Simulation summary

Calculations on Ti$_{3}$CaBa$_{2}$O$_{9}$ (Cmmm, orthorhombic) with MACE-MPA-0+D3(BJ) (machine-learned potential) yield a volume of 12 Å³ per atom.
With PET-OMat-S+D3(BJ) (machine-learned potential), we obtain for VTa$_{3}$Se$_{10}$ (Amm2, orthorhombic) (1 GPa) a volume of 30 Å³ per atom.
Calculations on ordered InCl$_{0.5}$I$_{0.5}$ (P4/mmm, tetragonal) with r²SCAN yield a volume of 38 Å³ per atom.
With SevenNet-0 (machine-learned potential), we obtain for Al$_{2}$Ni (P$\bar{3}$m1, trigonal) ((0001) biaxial strain, ε = +0.5%) a volume of 14 Å³ per atom.
With PET-OMAD-S (machine-learned potential), we obtain for ordered Si$_{0.5}$Ge$_{0.5}$ (P3m1, trigonal) a volume of 21 Å³ per atom.
Calculations on Cu$_{2}$SrO$_{2}$ (I4$_{1}$/amd, tetragonal) with PBE yield a volume of 15 Å³ per atom.
With PBEsol, we obtain for BiVSe4 (Cmcm) a volume of 28 Å³ per atom.
With PET-MAD-S 1.6 (machine-learned potential), we obtain for NiPtGeSi (P2$_{1}$/m, monoclinic) (-1.5% [010] uniaxial strain) a volume of 14 Å³ per atom.
Calculations on 2H-YCuO2 (P63/mmc) with vdW-DF yield a volume of 16 Å³ per atom.
With PET-OMAD-S (machine-learned potential), we obtain for rutile WO2 (P42/mnm) a volume of 11 Å³ per atom. In experiments on WO2 (P21/c), the volume is 11.09 Å³/atom (diffraction).
Calculations on InSbSe$_{3}$ (R3m, rhombohedral) ((0001) biaxial strain, ε = +0.75%) with LDA yield a volume of 25 Å³ per atom.
Calculations on calcium digermanide (P6/mmm, hexagonal) with PET-OMat-S (machine-learned potential) yield a volume of 24 Å³ per atom.
With r²SCAN, we obtain for Nb2O5 (Pbam) (+1% uniaxial strain along [010]) a volume of 17 Å³ per atom. Experiment gives unstrained Nb2O5 (C2/c) a volume of 11.91 Å³/atom (diffraction).
With PET-OMat-S+D3(BJ) (machine-learned potential), we obtain for Cd$_{2}$OS (P3m1, trigonal) ((0001) biaxial strain, ε = +1.2%) a volume of 21 Å³ per atom.
With PBE, we obtain for Ga$_{2}$InP$_{3}$ (P6$_{3}$mc, hexagonal) a volume of 23 Å³ per atom.
Calculations on layered perovskite Sr2MoO4 (I4/mmm) (-1.2% uniaxial strain along [110]) with PET-MAD-S 1.6 (machine-learned potential) yield a volume of 14 Å³ per atom.
Calculations on HfPtS4 (P2/m) (-0.75% biaxial strain in the (100) plane) with PBE+D3(BJ) yield a volume of 20 Å³ per atom.
With PET-OMat-S (machine-learned potential), we obtain for Al$_{3}$Fe$_{3}$S$_{4}$O$_{4}$ (R3m, rhombohedral) a volume of 14 Å³ per atom.
With PET-OMat-S (machine-learned potential), we obtain for delta-molybdenum mononitride (P6$_{3}$mc, hexagonal) ((0001) biaxial strain, ε = -2%) a volume of 10 Å³ per atom. Experiment gives unstrained MoN (P63mc) a volume of 10.01 Å³/atom (diffraction).
With PBE, we obtain for PbNbBa$_{2}$O$_{6}$ (Amm2, orthorhombic) a volume of 17 Å³ per atom.
Calculations on ordered In$_{1.5}$Al$_{0.5}$O$_{3}$ (R3, rhombohedral) with PBE yield a volume of 12 Å³ per atom.
Calculations on CdZn3O4 (P3m1) (+0.75% biaxial strain in the (0001) plane) with PBE yield a volume of 14 Å³ per atom.
With r²SCAN, we obtain for GeSiO4 (Cmmm) (-0.8% biaxial strain in the (001) plane) a volume of 8 Å³ per atom.
Calculations on Au4C3 (R-3m) (at 7.5 GPa) with PET-OMat-S (machine-learned potential) yield a volume of 14 Å³ per atom.